Calculations on the Ru_Co defect (site 1 of 3) in orthorhombic lanthanum cobalt boride (La2Co5B4) [Fmmm, No. 69] (site fraction 1/15) with MS-PBEl (remark: doubtful: it includes the strain energy of another functional's geometry) yield a substitutional energy of -0.49 eV.
With HSE06, we obtain for trigonal Nb2W3Si3C8 [P3m1, No. 156] a DOS within ~0.4 eV of EF of 0.321 states/eV per atom, a G_VRH of 66.10 GPa, a modulus of elasticity (Hill average) of 180.8 GPa, a C11 of 353.3 GPa, a C12 of 123.8 GPa and a C13 of 173.1 GPa.
With rVV10, we obtain for a two-dimensional (2D) nanosheet of monoclinic AsP3 [Pm, No. 6] (1-layer-thick film) (remark: doubtful) a CBM depth below vacuum of 4.08 eV.
With PBEsol, we obtain for monoclinic intermetallic FeRh4Ni [Pm, No. 6] a magnetic moment per atom of 0.75 Bohr magnetons per atom.
With EAM (force field), we obtain for the (100) facet of monoclinic intermetallic Pt3Pd7 [C2/m, No. 12] (20.6 Å thick film) a surface energy σ of 2.29 J/m².
With PBEsol+DMFT, we obtain for the Zr_Hf defect in tetragonal intermetallic Hf2TiNi [P4/mmm, No. 123] (site fraction 1/16) a maximum PM-phase persistent d-shell moment of 0.099 Bohr magnetons and a highest instantaneous on-site magnetic moment of the d electrons of 1.640 Bohr magnetons.
Calculations on MgTi2O4 [Cmcm] with SevenNet-l3i5 (machine-learned potential) yield a G_VRH of 76.27 GPa, a modulus of elasticity (Hill average) of 200.0 GPa, a νH of 0.311, a speed of sound (longitudinal, polycrystalline) of 7.984 km s⁻¹, a transverse elastic wave velocity in the polycrystal of 4.181 km s⁻¹ and a Debye temperature from elastic wave velocities of 646.1 K.
With r2SCAN, we obtain for the (001) facet of tetragonal intermetallic Ga2Al [P4/mmm, No. 123] (18.4 Å thick film) a surface energy σ of 0.56 J/m².
With PET-MAD-S 1.6 (machine-learned potential), we obtain for tetragonal intermetallic VW7Mo4Pd4 [I4mm, No. 107] a ΔHf of 0.01 eV atom⁻¹.
With PBEsol, we obtain for Sr6Te3S2Se [C2] (remark: doubtful) an electron effective mass of 0.37 m₀.
Calculations on Hf substituting for Sb in rhombohedral Sb [R-3m] (1 in 54) with PBEsol (remark: doubtful) yield a DOS within ~0.4 eV of EF of 0.312 states/eV per atom.
Calculations on the Zn_Al defect (next to 4 Rh and 4 Ru) in tetragonal intermetallic Ru3RhAl4 [P4/mmm, No. 123] (site fraction 1/16) with TM (remark: doubtful: it includes the strain energy of another functional's geometry) yield a substitutional energy of 1.47 eV.
In experiments on ScTe (P63/mmc), the volume is 24.71 Å³/atom (293 K, diffraction). With PET-MAD-S 1.6 (machine-learned potential), we obtain for orthorhombic scandium telluride (ScTe) [Cmcm, No. 63] an average volume per atom of 25.4 Å³/atom.
With PBEsol, we obtain for the (010) facet of monoclinic gold tin antimonide (AuSn4Sb) [C2/c, No. 15] (8.7 Å thick film) (remark: doubtful) a surface energy σ of 0.56 J/m².
With vdW-DF2, we obtain for a neutral Ta-on-Mo antisite (next to 4 Mo and 4 Nb) in TaNbMo2 [Pmmm] (32-atom cell) a DOS within ~0.4 eV of EF of 0.757 states/eV per atom.
Calculations on triclinic Hf5Ti3C2N4 [P1, No. 1] with PBEsol yield a ΔHf of -1.36 eV atom⁻¹.
With AM05, we obtain for cubic intermetallic CrPt6Cu [Fm-3m, No. 225] a DOS within ~0.4 eV of EF of 1.146 states/eV per atom, a near-EF spin polarization of 19.38 % and a max. atomic spin moment ms of 2.531 Bohr magnetons.
Calculations on rhombohedral cesium terbium sulfide (CsTbS2) [R-3m, No. 166] with r2SCAN yield an average volume per atom of 29.5 Å³/atom.
With PBEsol, we obtain for the (0001) facet of rhombohedral intermetallic Mg4PdAu2 [R-3m, No. 166] (21.9 Å thick film) a DOS within ~0.2 eV of EF of 0.352 states/eV per atom.
Calculations on the P_Se defect in tetragonal Al2TeSe4 [I4/m, No. 87] (site fraction 1/16) with r2SCAN yield a unit-cell parameter a of 7.682 Å, a unit cell dimension c of 6.342 Å, a mean dopant-site bond length (CN = 2) of 2.385 Å and a relative change in volume per atom of -0.479 %.
Calculations on the (100) surface of Cd4ZnSeTe4 [I-4m2] (4.5 Å film) with HSE06 yield a calculated smallest direct gap of 2.574 eV.
With TM, we obtain for the Bi_Cu defect in delafossite CuAlO2 [R-3m, No. 166] (site fraction 1/13) a calculated energy gap between occupied and unoccupied states of 0.198 eV.
Calculations on the Cd_Cu defect in tetragonal lutetium copper oxide (LuCu2O4) [I41/a, No. 88] (site fraction 1/8) with MACE-MPA-0 (machine-learned potential) yield a substitutional energy of -0.10 eV.
With PBEsol, we obtain for the Pd_Pt defect in Cr3Si-type Ta3Pt (site fraction 1/8) a substitutional energy of 0.99 eV.
With r2SCAN+SOC, we obtain for the Sr_Ba defect in rhombohedral barium hafnium sulfide (BaHfS3) [R-3c, No. 167] (site fraction 1/6) a calculated largest gap near EF of 1.431 eV and a calculated energy gap between occupied and unoccupied states of 1.431 eV.
With SCAN, we obtain for the neutral v_O defect (site 3 of 4) in tetragonal magnesium zinc oxide (Mg7ZnO8) [P4/mmm, No. 123] (supercell size: 32 atoms) a calculated largest gap near EF of 1.967 eV and a calculated energy gap between occupied and unoccupied states of 1.967 eV.
With RS-DDH, we obtain for tetragonal intermetallic FeGa3 [P42/mnm, No. 136] a calculated largest gap near EF of 0.723 eV and a calculated energy gap between occupied and unoccupied states of 0.723 eV.
Calculations on monoclinic Sr4SiGe3F4 [Pm, No. 6] with r2SCAN (remark: doubtful) yield an electron effective mass of 0.11 m₀.
Calculations on the (11-20) facet of trigonal hafnium titanium molybdenum nitride (HfTi2MoN4) [P-3m1, No. 164] (4.4 Å thick film) with PET-OMAD-S (machine-learned potential) yield a surface energy σ of 2.48 J/m².
With LDA, we obtain for the (11-20) facet of rhombohedral B2PSb [R3m, No. 160] (6.9 Å thick film) (remark: doubtful: it includes the strain energy of another functional's geometry) a surface energy σ of 1.41 J/m².
With LDA, we obtain for the neutral v_Zn defect (site 1 of 4) in monoclinic intermetallic Zr3PdZn8 [Cm, No. 8] (supercell size: 36 atoms) a DOS within ~0.4 eV of EF of 0.620 states/eV per atom.
With PBEsol, we obtain for rhombohedral strontium ruthenium iridium oxide (Sr8RuIrO12) [R-3, No. 148] a calculated band gap of 0.00 eV.